First-principles data

According to r2SCAN+D3(BJ), C8H8N4O2 (space group P2_1/c, #14) (P = 2 GPa) has a V/N of 7.9 A^3/atom. Measurements on C8H8N4O2 (P21/c) at ambient pressure find a volume of 8.95 Å³/atom (100 K, diffraction).
At the DFT-r2SCAN level, Be2CuScTe4 (space group Aem2, #39) shows a V/N of 26.5 A^3/atom.
According to HSE06+D3, C13H10N4Te5 (space group C2, #5) has a V/N of 15.2 A^3/atom.
At the DFT-PBEsol level, KScHf2O6 (space group P4/mmm, #123) (P = 6 GPa) shows a V/N of 12.6 A^3/atom.